When KBO2 [Cmc21] is calculated with r²SCAN, the volume per atom is 14.3 A^3/atom. Measurements on KBO2 (R-3c) find a volume of 14.37 Å³/atom (diffraction).

We ran r2SCAN+rVV10 on the calcium mercury antimonide CaHg2Sb [Cmcm] and found that its volume per atom is 25.4 A^3/atom.

When Ti2CuZn intermetallic [Fm-3m] is calculated with r²SCAN, the volume per atom is 14.9 A^3/atom.

We ran r²SCAN on Lu2Ag2Tl intermetallic [P4/mbm] and found that its volume per atom is 22.7 A^3/atom.

When TaBO4 [I41/a] is calculated with r2SCAN+rVV10, the volume per atom is 8.1 A^3/atom. Measurements on TaBO4 (I41/amd) find a volume of 8.82 Å³/atom (diffraction).

When the radium titanium fluoride RaTiF6 [Fm-3m] is calculated with HSE06, the volume per atom is 23.5 A^3/atom.

We ran r2SCAN+rVV10 on Ca2AsCl [R-3m] and found that its volume per atom is 26.1 A^3/atom.

When Ba3Tm4O9 [R3] is calculated with r²SCAN, the volume per atom is 16.3 A^3/atom. Experimentally, Ba3Tm4O9 (R3) has a volume of 16.51 Å³/atom (diffraction).

We ran r²SCAN on CeMg8Zn intermetallic [Cm] and found that its volume per atom is 22.4 A^3/atom.

When HfWNi2Ir4 intermetallic [Amm2] is calculated with r²SCAN, the volume per atom is 14.1 A^3/atom.

When YIrH6 [R-3m] is calculated with r²SCAN, the volume per atom is 8.4 A^3/atom.

We ran r²SCAN on the barium uranium oxide BaUO4 [Pbcm] and found that its volume per atom is 16.2 A^3/atom.

When K2PdTeO5 [P21/m] is calculated with r²SCAN, the volume per atom is 14.6 A^3/atom.

When half-Heusler NbFeSb is calculated with r²SCAN, the volume per atom is 17.3 A^3/atom.

When K2SrPb [P63/mmc] is calculated with r2SCAN+rVV10, the volume per atom is 44.2 A^3/atom.

When the silver cobalt fluoride AgCoF3 [C2/m] is calculated with r2SCAN+U, the volume per atom is 14.5 A^3/atom.